Computed values

Calculations on Fe3CoPdNi (P4mm) with r2SCAN yield a density of states within about 0.2 eV of the Fermi level of 0.898 states/eV per atom, a spin polarisation near the Fermi level of -74.42 % and a largest spin moment on one atom of 3.116 μB.

Calculations on an atomically thin sheet of Mo1 S2 Se2 Ta1 (uniaxial strain of +4% parallel to the shortest primitive vector, no Poisson relaxation) with WC yield a density of states within about 0.2 eV of the Fermi level of 0.492 states/eV per atom.

With HSE06, we obtain for TiMo (P4/nmm) a density of states within about 0.2 eV of the Fermi level of 1.038 states/eV per atom and a mean Fermi velocity of 3.947 10⁵ m/s.

Calculations on CoNi (Pm-3m) with PBEsol+SOC yield a density of states within about 0.2 eV of the Fermi level of 1.780 states/eV per atom, a largest spin moment on one atom of 1.664 μB and a largest orbital moment on one atom, in size of 0.099 μB. In the lab, CoNi (alloy, Fm-3m) shows an ordered moment of 1.8 μB (for Co, neutron diffuse scattering).

With HSE06, we obtain for AuZn2Pb (P4/mmm) a density of states within about 0.2 eV of the Fermi level of 0.300 states/eV per atom and a mean Fermi velocity of 12.06 10⁵ m/s.

Calculations on Al5 Co1 Ni1 (R3m) with PBEsol yield a density of states within about 0.2 eV of the Fermi level of 0.458 states/eV per atom, a spin polarisation near the Fermi level of -8.03 % and a largest spin moment on one atom of 0.514 μB.

With PBEsol, we obtain for quaternary Heusler MnFeCoGa (F-43m) (-0.75% biaxial strain in the (001) plane) a density of states within about 0.2 eV of the Fermi level of 1.005 states/eV per atom, a mean Fermi velocity of 1.051 10⁵ m/s, a spin polarisation near the Fermi level of 90.53 %, a largest spin moment on one atom of 2.418 μB, an energy relative to the unstrained cell of 0.364 meV/atom and a mean in-plane stress, positive in tension of -0.763 GPa.

Calculations on In1 Sb2 Sn1 (P4/mmm) (-3% biaxial (001) strain at constant perpendicular cell length) with r2SCAN-L (remark: doubtful: the k-mesh, or the interpolation on it, may be too coarse) yield a density of states within about 0.2 eV of the Fermi level of 0.474 states/eV per atom and a mean Fermi velocity of 9.044 10⁵ m/s.

With HSE06, we obtain for Al2 Cu4 Y1 (I4/mmm) (-3.6% isotropic strain within the (001) plane) a density of states within about 0.2 eV of the Fermi level of 0.282 states/eV per atom.

With LDA, we obtain for B1 Co3 Sn1 (Pm-3m) ([001]–[110] shear strain: +0.75%) a density of states within about 0.2 eV of the Fermi level of 0.635 states/eV per atom, an energy relative to the unstrained cell of 0.139 meV/atom and a shear stress of 0.543 GPa.

With OFR2, we obtain for L21 TaCo2Al (-2% isotropic strain within the (110) plane) a density of states within about 0.2 eV of the Fermi level of 0.228 states/eV per atom, a mean Fermi velocity of 4.312 10⁵ m/s, a spin polarisation near the Fermi level of 99.62 %, a largest spin moment on one atom of 1.034 μB, an energy relative to the unstrained cell of 15.54 meV/atom and a mean in-plane stress, positive in tension of -9.566 GPa. In the lab, unstrained TaCo2Al (Fm-3m) shows an ordered moment of 0.75 μB (for Co).

With TPSS, we obtain for Ta3Ru3Pd2 (Pmmm) a density of states within about 0.2 eV of the Fermi level of 0.744 states/eV per atom.

With N12, we obtain for Cl5 Na2 Sb1 Sc2 (I4/mmm) (at 1 GPa) a density of states within about 0.2 eV of the Fermi level of 0.365 states/eV per atom.

Calculations on Co4 Pd1 Sc5 (P4/mmm) (-3% isotropic strain within the (001) plane) with vdW-DF2 yield a density of states within about 0.2 eV of the Fermi level of 0.402 states/eV per atom.

With PBEsol, we obtain for Au1 Bi1 (P6_3/mmc) a density of states within about 0.2 eV of the Fermi level of 0.387 states/eV per atom, a shear modulus (Hill average) of 21.00 GPa, a Young's modulus (Hill average) of 58.49 GPa, an elastic constant C11 of 109.5 GPa, an elastic constant C12 of 87.46 GPa and an elastic constant C13 of 67.00 GPa.

Calculations on LuCuP2 (P4/nmm) with SG4 yield a density of states within about 0.2 eV of the Fermi level of 0.192 states/eV per atom.